tantalum metal [P4₂/mnm], interstitial hydrogen, lowest-energy site, H referenced to gas-phase H₂ by PBEsol on rescaled r²SCAN geometries -> solution energy (without zero-point energy) -0.72 eV, solution energy (with zero-point energy from r2SCAN) -0.62 eV
the reaction Rh(acac)(cod)* → Rh(cyclo[CCH2CH2CHCHCH2CH2CH])(acac)* + H* on Rh(211), acac: acetylacetonate, cod: 1,5-cyclooctadiene by rev-vdW-DF2 (remark: this method missed its lab check) -> activation barrier from the adsorbed reactant 0.27 eV, energy of the transition state relative to the gas-phase reactant -3.24 eV
surface dissociation step HCHO* + * → CH₂* + O* on Al/Ru-terminated RuAl(110) by RPBE//rev-vdW-DF2 (remark: not checked against measurements) -> reaction energy (each species adsorbed separately) -0.67 eV
zirconium oxide [Pca2₁], polar orthorhombic structure, axes b < c < a by PBEsol -> lattice constant a 5.258 Å, lattice constant b 5.052 Å, lattice constant c 5.072 Å; vs observed: a = 5.26, b = 5.068, c = 5.077 Å (diffraction, on the paper's own axes)
2×1-reconstructed Si(100) slab with both atoms of every dimer singly F-terminated, Si atom (in C6H16NSi; bonded to 2 H and N, and to F of the surface) of reacted SiH3(NiPr2) (split into C6H16FNSi (with F from the slab, with no bond to the surface) and H (on Si)), coverage 0.85 × 10¹⁴ cm⁻² by HSE06 ΔSCF on r²SCAN+rVV10 geometries (remark: its lab check passed, but had no case like this; other products may be lower) -> core-level Si 2p3/2 binding energy (from the vacuum level of the adsorbate-free surface, calibrated to one measured line) 107.18 eV, core-level Si 2p3/2 binding-energy shift (relative to the substrate's own line) 1.46 eV
unsupported 6-cation-layer (111) slab cleaved from ferroelectric o-ZrO₂ (Pca21), polar along c, 1×2 in-plane supercell, 2 ion pairs adsorbed (OH⁻ on the positive side, H⁺ on the negative side), 2 substitutional yttrium on zirconium sites and 1 oxygen vacancy per 92 Å² supercell, dopants in the cation plane nearest the negative polar surface by PBEsol on r²SCAN+rVV10 geometries (remark: the same calculation in r2SCAN+rVV10 missed its lab check; includes a lasting rearrangement of the host) -> segregation energy from the film's middle (negative if favorable) -1.006 eV per Y
orthorhombic Hf0.5Zr0.5O2(100) on amorphous SiO2, Si atom (bonded to 3 O at 1.63 Å and 1 Si at 2.39 Å; 1.4 Å from the defect's centre; 3.3 Å into the amorphous SiO2 from the interface) at an O vacancy (charge 0; 3.0 Å into the amorphous SiO2 from the interface) in a stack by PBEsol ΔSCF on HSE06 geometries (remark: atoms' shifts narrowly missed their lab check; one small model of the interface; the alloy is an ordered stand-in; the frozen core made Si's shifts 12% too large in test molecules) -> core-level Si 2p binding-energy shift (relative to the mean line inside the amorphous SiO2 without the defect) -0.80 eV, initial-state part of the Si 2p shift (relative to the mean line inside the amorphous SiO2 without the defect) -0.23 eV, final-state (screening) part of the Si 2p shift (relative to the mean line inside the amorphous SiO2 without the defect) -0.57 eV
pristine W(110), surface W atom (bonded to 10 W, and to O of the adsorbate; 0.1 Å above the adsorbate-free surface's top heavy atom; one of 3 alike) beside intact adsorbed Si(OEt)4, coverage 0.88 × 10¹⁴ cm⁻² by RPBE ΔSCF on r²SCAN+rVV10 geometries (remark: its lab check passed, but had no case like this; partly dissociated, with a bond stretched by over 18%; at best metastable, as a reacted form is lower) -> core-level W 4f7/2 binding energy (from the Fermi level, calibrated to one measured line) 31.35 eV, core-level W 4f7/2 binding-energy shift (relative to the substrate's own line) -0.04 eV
pristine Cu(111), N atom (bonded to 2 C and Si, and to Cu of the surface) of intact adsorbed SiH2(NEt2)2, coverage 0.67 × 10¹⁴ cm⁻² by r²SCAN ΔSCF on r²SCAN+rVV10 geometries (remark: its lab check passed, but had no case like this) -> core-level N 1s binding energy (from the Fermi level, calibrated to one measured line) 398.61 eV
added hydrogen atom in amorphous W₆₄B₂₀N₁₆, in one cell, at the most stable site, with nearby atoms W 1.85, W 1.88, B 2.26 Å away by r²SCAN (remark: a learned potential made the glass) -> vibrational frequency of H in the fixed host (lowest of three modes) 613 cm⁻¹, vibrational frequency of H in the fixed host (middle of three modes) 1152 cm⁻¹, vibrational frequency of H in the fixed host (highest of three modes) 1468 cm⁻¹
titanium disilicide [Fddd], random substitution of titanium by palladium, 2.9 defects per 100 lattice sites, i.e. 9% of the Ti sublattice, static lattice, directionally averaged by r²SCAN + Kubo-Greenwood on PBEsol geometries -> residual resistivity 120 μΩ cm, residual resistivity per defect concentration 42 μΩ cm per % of sites
c-indium sesquioxide, manganese substituting for indium, C2-symmetric In site, charge +1, 3 unpaired electrons, free-carrier scattering excluded, 1×10²⁰ defects cm⁻³ by HSE06 (partly with r²SCAN force constants) + T-matrix and Boltzmann transport (remark: the same calculation in r2SCAN missed its lab check on dopants that give free carriers; leaves out scattering by the defect's spin or reorientation) -> mean phonon-defect scattering rate from the mass change alone (0.5 THz) 0.0039 ns⁻¹, mean phonon-defect scattering rate from the mass change alone (1 THz) 0.060 ns⁻¹, mean phonon-defect scattering rate from the mass change alone (1.5 THz) 0.30 ns⁻¹, mean phonon-defect scattering rate from the mass change alone (2 THz) 0.94 ns⁻¹, mean phonon-defect scattering rate from the mass change alone (3 THz) 5.4 ns⁻¹, mean phonon-defect scattering rate from the mass change alone (4 THz) 22 ns⁻¹
a-InZnO (In:Zn = 5:1), In atom (bonded to 5 O at 2.07 to 2.28 Å) (the higher in coupling of 2 such), defect-free, melt-quenched sample 6 by r²SCAN (remark: such values missed their lab check, which had only other elements; a learned potential made the glass) -> quadrupole coupling C_Q of ¹¹⁵In -125 MHz, field-gradient asymmetry η 0.59
the transition state of the gas-phase protolysis Pt(MeCp)(CH3)3 + PH3 → Pt(CH3)3(PH2) + MeCpH, singlet path; MeCpH: 1-methylcyclopentadiene by ωB97X-D3(BJ) -> H-C distance (forming bond) 1.34 Å, H-C Mayer bond order (forming bond) 0.49
gas-phase proton-transfer reaction AlHCl₂ + H₂ → AlH₂Cl + HCl by ωB97M-V//ωB97X-D3(BJ) -> reaction enthalpy at 298 K 144.5 kJ/mol, Gibbs energy of reaction at 100 °C and 1 bar 136.7 kJ/mol, Gibbs energy of reaction at 200 °C and 1 bar 134.9 kJ/mol, Gibbs energy of reaction at 300 °C and 1 bar 133.2 kJ/mol, Gibbs energy of reaction at 400 °C and 1 bar 131.7 kJ/mol
reaction HCOOH* → COOH* + H* on Ru(10-15) precovered with 1.2 DMBD per nm², 1.69 nm² cell, dmbd: 2,3-dimethylbutadiene by harmonic transition-state theory on rev-vdW-DF2 (remark: this method missed its lab check on clean surfaces' barriers; an adsorbed state may be short-lived) -> log10 of the forward rate constant in s⁻¹ (200 °C) 8.6, log10 of the forward rate constant in s⁻¹ (300 °C) 9.4, log10 of the forward rate constant in s⁻¹ (400 °C) 9.9